Computed values

RbAu3Si (space group R3m), +0.5% biaxial strain in the (11-20) plane by optB88-vdW => volume per atom 23.9 Å3/atom
AuCoO$_2$ (space group R$\bar{3}$m, rhombohedral) by DFT-PBEsol => volume per atom 10.8 Å3/atom
Ti$_4$GaC$_2$Se (space group P$\bar{6}$m2, hexagonal) by DFT-r2SCAN => volume per atom 13.6 Å3/atom
rhombohedral BiFeO3 (space group R3c), -1% uniaxial strain along [0001] by DFT-PBEsol => volume per atom 12.0 Å3/atom [lab value: unstrained BiFeO3 (R3c): volume 12.47 Å³/atom (295 K, diffraction)]
SO$_2$ (space group P2$_1$, monoclinic), under 6 GPa by vdW-DF-C09 => volume per atom 12.3 Å3/atom [lab value: SO2 (Aea2) at ambient pressure: volume 18.45 Å³/atom (143 K, diffraction)]
RbLi2InCl6 (space group R-3) by DFT-r2SCAN => volume per atom 28.0 Å3/atom
Y$_3$LuAl$_4$ (space group Im$\bar{3}$m, cubic) by DFT (LDA) => volume per atom 21.6 Å3/atom
Mg3Hg2Te5 (space group R3m) by DFT-PBEsol => volume per atom 33.8 Å3/atom
FrTl$_2$NbS$_4$ (space group I$\bar{4}$2m, tetragonal) by DFT-PBEsol => volume per atom 30.8 Å3/atom
Hf$_2$GaSb$_3$ (space group P$\bar{4}$m2, tetragonal) by TPSS => volume per atom 22.0 Å3/atom
Cu2SiS3 (space group Cmc21), +1% uniaxial strain along [100] by DFT-HSE06 => volume per atom 17.9 Å3/atom
karrooite (MgTi$_2$O$_5$) (space group Cmcm, orthorhombic) by DFT-PBEsol => volume per atom 11.3 Å3/atom [lab value: volume 11.37 Å³/atom (diffraction)]
SrO$_2$ (space group P4$_2$/mnm, tetragonal) by MACE-MPA-0 (machine-learned potential) => volume per atom 16.4 Å3/atom [lab value: SrO2 (I4/mmm): volume 13.76 Å³/atom (diffraction)]
Ba$_2$IrZnN (space group P4/mmm, tetragonal), +1% uniaxial strain parallel to [110] by N12 => volume per atom 24.8 Å3/atom
TiTaZn4 (space group P4/mmm) by OFR2 => volume per atom 14.7 Å3/atom
SrAuP (space group P6$_3$/mmc, hexagonal) by DFT-PBEsol => volume per atom 22.4 Å3/atom
FeNi$_2$Ge (space group Fm$\bar{3}$m, cubic) by DFT-PBEsol => volume per atom 11.4 Å3/atom
BaPdInAl$_2$ (space group I4mm, tetragonal) by r2SCAN+SOC => volume per atom 23.9 Å3/atom
LiCaRuGa$_3$ (space group R3m, rhombohedral), (0001) in-plane biaxial strain of +0.75% by DFT-HSE06 => volume per atom 17.8 Å3/atom
MgPt$_2$Ga (space group P4/mmm, tetragonal) by DFT (LDA) => volume per atom 14.4 Å3/atom
LiSr$_2$NSe (space group P4/mmm, tetragonal) by SevenNet-l3i5 (machine-learned potential) => volume per atom 22.3 Å3/atom
OsGaCl$_6$ (space group R$\bar{3}$m, rhombohedral) by PET-OMat-S (machine-learned potential) (remark: not the ground state) => volume per atom 36.8 Å3/atom
BaZnO$_2$ (space group Cmcm, orthorhombic) by PET-OMAD-S (machine-learned potential) => volume per atom 15.2 Å3/atom [lab value: BaZnO2 (P3121): volume 17.00 Å³/atom (diffraction)]
VPt3 (space group Pm-3m) by vdW-DF-cx => volume per atom 14.6 Å3/atom [lab value: volume 14.49 Å³/atom (diffraction)]
ScTiMn4 (space group F-43m), -3% biaxial strain in the (111) plane by DFT-PBEsol => volume per atom 12.5 Å3/atom
TiIrCoGe (space group I$\bar{4}$m2, tetragonal) by DFT-r2SCAN => volume per atom 13.3 Å3/atom
Zr$_2$N$_2$O (space group I4/mmm, tetragonal), (001) in-plane biaxial strain of +1.6% by DFT-PBEsol => volume per atom 17.8 Å3/atom
Hf$_3$Mo$_2$Pd (space group P4/mmm, tetragonal) by PET-MAD-S 1.6 (machine-learned potential) => volume per atom 18.1 Å3/atom
Mg$_2$ZnBe$_3$As$_3$H$_3$ (space group R3, rhombohedral) by DFT-PBEsol => volume per atom 12.7 Å3/atom
ordered Hf$_{0.5}$Ti$_{0.5}$SiO$_4$ (space group C222, orthorhombic), -1.5% uniaxial strain parallel to [010] by DFT-PBEsol => volume per atom 10.6 Å3/atom
RbSi (space group P3m1) by r2SCAN+D3(BJ) => volume per atom 36.2 Å3/atom [lab value: RbSi (P-43n): volume 34.66 Å³/atom (293 K, diffraction)]
ordered Hf$_{0.5}$Ti$_{2.5}$Fe$_2$Ni (space group I4/mmm, tetragonal) by DFT-PBEsol => volume per atom 13.1 Å3/atom